Task: estimate the revPBE result for 3C-CSi.
Answer: Voigt–Reuss–Hill shear modulus 188.3 GPa, VRH Young's modulus 435.7 GPa, C11 385.2 GPa, C12 125.0 GPa, C44 241.2 GPa and isotropic Poisson ratio (VRH) 0.157
As measured, it has a shear modulus of 186 GPa (β), a Young's modulus of 466 GPa (beta, CVD), a C11 of 390 GPa (cubic), a C12 of 142 GPa (cubic), a C44 of 250 GPa (3C) and a Poisson's ratio of 0.19 (β).

Q: What does HSE06@PBE give for the (11-20) surface of MgZnS2 in R3m (3.9 Å film)?
A: The conduction band minimum below the vacuum level is 2.94 eV.

Q: What does PET-OMat-S (machine-learned potential) give for CoTi in R-3m?
A: The V/N is 13.2 A^3/atom.

Q: What does PBE give for AlAs2Ga3PSb in Pm?
A: The V/N is 24.5 A^3/atom.

Q: What does HSE06+D3(BJ) give for the (11-20) CdInO4Sc surface in R3m (5.2 Å thick film)?
A: The calculated electronic band gap is 2.62 eV.

Task: estimate the PBEsol result for B_N (next to 6 Ti) in CrN4Ti3 in P4/mmm (site fraction 1/16).
Answer: substitution energy 2.90 eV

Task: estimate the rev-vdW-DF2 result for a free-standing 2D crystal of orthorhombic PdS2 (thickness 1 layer).
Answer: energy of cleavage 0.42 J m-2

Q: What does PET-OMAD-S (machine-learned potential) give for AuSbTe2 in R3m?
A: The Voigt–Reuss–Hill shear modulus is 17.96 GPa, the VRH Young's modulus is 49.32 GPa, the C11 is 87.45 GPa, the C12 is 46.15 GPa, the C13 is 58.46 GPa and the C33 is 83.84 GPa.

Q: What does HSE06 give for Cl2H4MnO2 in C2/m?
A: The largest atomic spin magnetic moment is 4.604 Bohr magnetons.

Q: What does PBEsol give for the (110) surface of W in Im-3m (4.5 Å film)?
A: The average DOS within approximately ±0.2 eV of the Fermi level is 1.013 states/eV per atom.

Task: estimate the PBE result for the (100) O4SiSn surface in Pmn21 (7.4 Å thick film).
Answer: ionization energy 6.20 eV

Task: estimate the PBE result for hexagonal Lu2O3.
Answer: calculated electronic band gap 3.93 eV
When Lu2O3 (Ia-3) is measured, the band gap is 5.79 eV (optical spectra).

Task: estimate the PBEsol result for the (001) Al3Ru2 surface in I4/mmm (7.1 Å thick film) (remark: doubtful: the k-mesh, or the interpolation on it, may be too coarse).
Answer: vacuum work function 3.40 eV

Q: What does r2SCAN+rVV10 give for a free-standing 2D crystal of MoPtS3Se in Pm (thickness 1 layer) (remark: doubtful)?
A: The conduction band minimum below the vacuum level is 5.55 eV.

Task: estimate the PBE result for SSb2Te2 in C2/m.
Answer: a-axis length 21.46 Å, b-axis lattice constant 4.199 Å, c-axis lattice parameter 7.226 Å, volumetric mass density 5.436 g cm⁻³, mean NN distance 2.838 Å and conventional unit-cell parameter β 95.15 deg

Q: What does PBEsol give for AlIn5P6 in Pmm2?
A: The calculated electronic band gap is 0.87 eV.